Calculated properties

In the lab, GeBi2Te4 (R-3m) shows a formation enthalpy of -149.8 kJ/mol (powder, 298 K, EMF of concentration cells). At the GGA-PBE level, GeBi2Te4 (I-4m2) shows an E_f of -0.06 eV/atom.
At the SevenNet-l3i5 (machine-learned potential) level, YScO3 (R-3c) shows an E_f of -3.45 eV/atom.
At the r²SCAN level, rhombohedral Zn3In2O6 (R3m, No. 160) (remark: doubtful: it includes the strain energy of another functional's geometry) shows an E_f of -1.68 eV/atom.
In experiments on AlAs (F-43m), the formation enthalpy is -27.8 kcal/mol (298 K). According to r2SCAN+rVV10, wurtzite AlAs has an E_f of -0.60 eV/atom.
According to GGA-PBE, tetragonal CoNiAl2 (P4/mmm, No. 123) has an E_f of -0.63 eV/atom.
According to vdW-DF2, CdAl2Bi2 (Cmmm) (remark: doubtful: it includes the strain energy of another functional's geometry) has an E_f of 0.25 eV/atom.
At the GGA-PBE level, orthorhombic ordered Hf0.25Zr0.25Ti0.5O2 (Pmmm, No. 47) shows an E_f of -3.16 eV/atom.
At the RPBE level, B2 CoFe (Pm-3m, No. 221) shows an E_f of -0.09 eV/atom.
At the r²SCAN level, cubic ThGa (Pm-3m, No. 221) shows an E_f of -0.38 eV/atom.
According to r²SCAN, monoclinic MgCdZnO3 (P21, No. 4) has an E_f of -1.91 eV/atom.
According to optB88-vdW, orthorhombic AlGa2N3 (Fmm2, No. 42) has an E_f of -0.70 eV/atom.
At the SevenNet-l3i5 (machine-learned potential) level, cubic Sn2LaNbO6 (Fm-3m, No. 225) shows an E_f of -1.95 eV/atom.
Experimentally, GeO2 (P42/mnm) has a formation enthalpy of -580.2 kJ/mol, or -2.0045 eV/atom (crII, 298.15 K). At the LDA level, argutite (GeO2) (Pnnm starting model) shows an E_f of -2.04 eV/atom.
According to GGA-PBEsol, rhombohedral ordered ScIn0.5Al0.5O3 (R3, No. 146) (R3 site ordering, fraction of unlike pairs = 54%) (remark: doubtful: it includes the strain energy of another functional's geometry) has an E_f of -3.01 eV/atom.
Experimentally, SrF2 (Fm-3m) has a formation enthalpy of -1214.6 kJ/mol (298 K). At the SevenNet-0 (machine-learned potential) level, cubic SrF2 shows an E_f of -3.92 eV/atom.
According to PET-OMat-S (machine-learned potential), hexagonal VBC (P-6m2, No. 187) has an E_f of -0.17 eV/atom.
At the GGA-PBE level, tetragonal ordered Ba0.5Ca0.5HfO3 (P4/mmm, No. 123) shows an E_f of -3.34 eV/atom.
At the GGA-PBE level, orthorhombic ordered GaSe0.5S0.5 (Pmn21, No. 31) shows an E_f of -0.54 eV/atom.
At the GGA-PBEsol level, TaNb3P4 (Pmm2) shows an E_f of -1.09 eV/atom.
At the MACE-MPA-0 (machine-learned potential) level, cubic BaSnN3 (Pm-3m, No. 221) shows an E_f of 0.54 eV/atom.
In experiments on VO (Fm-3m), the formation enthalpy is -100 kcal/mol (298 K). According to AM05, rock salt VO (Fm-3m, No. 225) (remark: not the ground state; doubtful) has an E_f of -1.55 eV/atom.
According to PET-OMat-S (machine-learned potential), cubic LaGa3 (Pm-3m, No. 221) has an E_f of -0.48 eV/atom.
At the GGA-PBEsol level, monoclinic Nb3AsP2 (C2, No. 5) shows an E_f of -0.98 eV/atom.
According to GGA-PBE, Pt3PdGeSi3 (Pm) has an E_f of -0.59 eV/atom.